Calculated properties

| Formula | Space group | Case | Method | Remark | Result | experiment |
|---|---|---|---|---|---|---|
| WBa2O5 | #62 | - | PET-MAD-S 1.6+D3(BJ) (machine-learned potential) | - | V/N 15.1 Å3/atom | - |
| TiAl2MnO6 | #146 | -0.5% biaxial strain parallel to (0001) | DFT-PBEsol | not the ground state | total magnetic moment per atom 0.50 μB/atom | - |
| YPd2Al | P63/mmc | -1% biaxial strain in the (0001) plane | r2SCAN-L | - | V/N 18.7 Å3/atom | - |
| ZnAuY2 | #225 | - | PET-MAD-S 1.6 (machine-learned potential) | - | polycrystalline longitudinal sound velocity 3.784 km/s; polycrystalline shear wave velocity 1.946 km/s; θ_D from elastic constants 228.8 K | - |
| Pb8S5SeTe2 | P2/m | +4.5% uniaxial strain along [001] | PET-MAD-S 1.6 (machine-learned potential) | - | strain energy E_s 7.480 meV per atom; σ (uniaxial, tension positive) 1.892 GPa | - |
| TaHf2S5Te | #156 | +1.6% biaxial strain parallel to (0001) | rVV10 | - | theoretical energy gap 0.00 eV | - |
| CrTa4NbC6 | P2/m | - | DFT-PBEsol | - | total magnetic moment per atom 0.13 μB/atom | - |
| Ni5Ir | #65 | - | DFT-PBEsol | - | mean density of states in a window of roughly ±0.2 eV centred on E_F 1.751 states/eV per atom; spin polarization near the Fermi level -30.82 %; highest spin magnetic moment among all atomic sites 0.546 Bohr magnetons | - |
| Si5Se5S | Cm | - | DFT-PBEsol | - | formation enthalpy -0.12 eV/atom | - |
| Zn5Hg2S7 | #119 | - | DFT (LDA) | - | formation enthalpy -0.81 eV/atom | - |
| C2H6O6 | #14 | - | PET-MAD-S 1.6+D3(BJ) (machine-learned potential) | - | V/N 8.0 Å3/atom | volume 8.83 Å³/atom (diffraction) |
| ordered Al0.625Ga0.375N | #21 | +1.5% axial strain along [100] at fixed cross-section | DFT-PBEsol | - | strain energy E_s 3.208 meV per atom; σ (uniaxial, tension positive) 7.968 GPa | - |
| MgPbAsO4F | #15 | - | DFT-r2SCAN | - | formation enthalpy -2.17 eV/atom | - |
| AuCa2O2Cl | #166 | - | DFT-PBEsol | - | modulus of rigidity (Hill average) 22.50 GPa; Hill-averaged Young's modulus 60.55 GPa; elastic constant C11 100.9 GPa; elastic constant C12 54.19 GPa; elastic constant C13 40.99 GPa | - |
| BiCa3O6 | #148 | - | DFT-PBEsol | - | V/N 14.7 Å3/atom | - |
| AgCuPS4 | I-4 | - | DFT-r2SCAN | - | V/N 21.6 Å3/atom | - |
| černýite (copper cadmium tin sulfide) | - | ε_[110] = -1%, uniaxial | DFT-HSE06 | - | V/N 21.4 Å3/atom | - |
| InFe6Sb | #123 | +3.6% (001) biaxial strain, out-of-plane dimension fixed | HSE12 | - | theoretical energy gap 0.00 eV | - |
| MnLi2SiSe4 | #121 | +2.25% (001) biaxial strain, out-of-plane dimension fixed | AM05 | - | theoretical energy gap 1.30 eV | - |
| Bi2Al2Au5Co | #156 | - | MACE-MPA-0 (machine-learned potential) | - | softest optical mode frequency at q = 0 (negative if unstable) 17.47 cm⁻¹ | - |
| chromium diantimonide | #34 | ε_[100] = +2%, uniaxial | r2SCAN+rVV10 | - | theoretical energy gap 0.00 eV | unstrained CrSb2 (Pnnm): band gap 0.1 eV (single crystal, activated resistivity) |
| TlAgSr2 | #11 | using the Sr2AgAl cell parameters | DFT-PBEsol | - | mean density of states in a window of roughly ±0.2 eV centred on E_F 0.698 states/eV per atom | - |
| Ge6SSe3Te2 | #156 | - | DFT-r2SCAN | - | theoretical energy gap 0.55 eV | - |
| Zr3HfSTe7 | #156 | - | rev-vdW-DF2 | - | formation enthalpy -0.97 eV/atom | - |